Simulation summary

Formula; Symmetry; Method; Volume [Å³/atom]; experiment
Zr3Al3C5; P63/mmc; DFT-r2SCAN; 12.2; -
triclinic Ba6Mg11F34; P-1, no. 2; DFT-r2SCAN; 13.2; volume 13.25 Å³/atom (diffraction)
rhombohedral ordered Ga0.5Al0.5As; R3m, no. 160; HSE06+D3; 22.1; -
cubic HgTe; F-43m, no. 216; DFT (LDA); 33.3; volume 33.70 Å³/atom (diffraction)
hexagonal V4Mo2N7; P63mc, no. 186; DFT-r2SCAN; 9.0; -
orthorhombic TiAl2Ge; Cmcm, no. 63; DFT-r2SCAN; 16.0; -
monoclinic Ga3F8; Cc, no. 9; DFT-r2SCAN; 12.3; -
Ac2MgHfS6; P21/c; r²SCAN+rVV10; 23.5; -
hexagonal Au7Hg; P-6m2, no. 187; DFT-r2SCAN; 17.9; -
trigonal MoAs2Te2; P3m1, no. 156; r²SCAN+rVV10; 25.8; -
BiNb2S4; C2; r²SCAN+rVV10; 21.7; -
hexagonal AcPdTl; P63/mmc, no. 194; DFT-r2SCAN; 27.4; -
tetragonal BaBe2As2; I4/mmm, no. 139; DFT-r2SCAN; 19.8; -
MgPd2In; I4/mmm; DFT-r2SCAN; 16.6; -
monoclinic Bi3AlO6; P21, no. 4; r²SCANh; 15.5; -
orthorhombic CsMg2BiTe; Pnma, no. 62; HSE06+D3; 32.7; -